First-principles data

| formula | symmetry | theory | remark | result | measured |
|---|---|---|---|---|---|
| lutetium magnesium chromium sulfide Lu3Mg2CrS8 | R-3m | r²SCAN | - | site magnetic moment (max.) 2.84 μB; J_s 0.00 T; magnetic energy difference ΔE = E_other − E_FM (lowest-energy other order) -5 meV per magnetic atom | - |
| LaCo4Ni intermetallic | P-6m2 | r²SCAN | - | site magnetic moment (max.) 1.82 μB; J_s 0.88 T; modulus of the electron spin polarization P(E_F) 61 %; magnetic energy difference ΔE = E_other − E_FM (lowest-energy other order) 38 meV per magnetic atom | - |
| cesium cobalt iron oxide CsCoFeO4 | P63 | r²SCAN | - | site magnetic moment (max.) 3.23 μB; J_s 0.00 T; magnetic energy difference ΔE = E_other − E_FM (lowest-energy other order) -689 meV per magnetic atom | - |
| MoF3 (molybdenum trifluoride) | Cmmm | HSE | - | site magnetic moment (max.) 1.44 μB; J_s 0.00 T | MoF3 (distorted ReO3 type, R-3c): ordered moment 3 μB (for Mo) |
| CaNi(SeO3)2 | C2/c | r²SCAN+U | - | site magnetic moment (max.) 1.70 μB; J_s 0.00 T; magnetic energy difference ΔE = E_other − E_FM (lowest-energy other order) -1.3 meV per magnetic atom | - |
| lutetium uranium oxide LuUO4 | P4/mbm | r²SCAN | the magnetic order is undecided | site magnetic moment (max.) 0.90 μB; J_s 0.16 T; magnetic energy difference ΔE = E_other − E_FM (lowest-energy other order) 0.0 meV per magnetic atom | - |
| gamma-sodium ferrite | - | PBE+U | - | site magnetic moment (max.) 3.59 μB; J_s 0.00 T; magnetic energy difference ΔE = E_other − E_FM (lowest-energy other order) -345 meV per magnetic atom | NaFeO2 (R-3m): saturation moment per atom 1.25 μB (in a saturating field, pulsed-field magnetization to 25 T); NaFeO2 (β, Pna21): ordered moment 4.2 μB (for Fe, 290 K) |
| tetragonal spinel Cu2GeO4 | - | GGA-PBEsol | - | site magnetic moment (max.) 0.54 μB; J_s 0.00 T; magnetic energy difference ΔE = E_other − E_FM (lowest-energy other order) -52 meV per magnetic atom | ordered moment 0.89 μB (for Cu, roughly, at 2 K, by neutron diffraction, on a powder) |
| double perovskite La2CuIrO6 | P21/c | r²SCAN | - | site magnetic moment (max.) 0.58 μB; J_s 0.19 T; modulus of the electron spin polarization P(E_F) 100 %; magnetic energy difference ΔE = E_other − E_FM (lowest-energy other order) 7 meV per magnetic atom | La2CuIrO6 (triclinic double perovskite, P-1): ordered moment 0.69 μB (for Cu, 1.6 K, neutron powder diffraction) |
| sodium cobalt oxide NaCo2O4 | P21/m | r²SCAN+U | - | site magnetic moment (max.) 1.05 μB; J_s 0.00 T; magnetic energy difference ΔE = E_other − E_FM (lowest-energy other order) -18 meV per magnetic atom | Na0.5CoO2 (alloy, Pmmn): ordered moment 0.34 μB (for Co, Co1 site (larger moment), low temperature, neutron diffraction) |
| barium cobalt oxide BaCo2O4 | Imm2 | r²SCAN+U | - | site magnetic moment (max.) 2.69 μB; J_s 0.00 T; magnetic energy difference ΔE = E_other − E_FM (lowest-energy other order) -273 meV per magnetic atom | - |
| cesium potassium iron oxide Cs2K4Fe2O5 | C2/m | r²SCAN | - | site magnetic moment (max.) 3.08 μB; J_s 0.00 T; magnetic energy difference ΔE = E_other − E_FM (lowest-energy other order) -110 meV per magnetic atom | - |